Simulation summary

At the MACE-MPA-0 (machine-learned potential) level, tetragonal Cr4BC in I422, #97 shows a B0 of 342 GPa.
At the SCAN+rVV10 level, HfSi5N8 in I-4 (+3% biaxial strain in the (001) plane, other dimensions held) shows a strain energy of 30.33 meV per atom and a mean in-plane stress (negative in compression) of 15.49 GPa.
At the r2SCAN level, Ag2CoSiTe4 in I-42m (+2.4% biaxial strain in the (001) plane) shows a volume per atom of 30 Å³/atom.
At the PBEsol level, rhombohedral In6WO12 in R-3, #148 (+2.4% axial strain in the [0001] direction) shows a volume per atom of 12 Å³/atom. Measurements on unstrained In6WO12 (R-3) find a volume of 12.19 Å³/atom (diffraction).
According to PET-MAD-S 1.6 (machine-learned potential), monoclinic TaNb3AsP3 in Cm, #8 has a Voigt–Reuss–Hill shear modulus of 97.82 GPa, a Hill-averaged Young's modulus of 245.3 GPa, a νH of 0.254, a polycrystalline longitudinal elastic wave velocity vl of 6.095 km/s, a vt (polycrystal) of 3.501 km/s and a Debye temperature from elastic constants of 456.4 K.
At the r2SCAN level, KBaP in F-43m (-2.4% biaxial strain in the (110) plane) (remark: doubtful) shows a conduction-band effective mass of 0.28 m_0.
At the HSE06 level, cubic GdAu2Li in Fm-3m, #225 shows a volume per atom of 21 Å³/atom.
At the PBEsol level, Cs2AgBiBr6 in Fm-3m (+3% biaxial strain in the (111) plane, other dimensions held) shows a mean nearest-neighbour distance of 3.066 Å, a shortest center-to-vertex distance in the Br coordination polyhedron of 2.828 Å and a maximum distance from Br to its first-shell neighbors of 2.878 Å.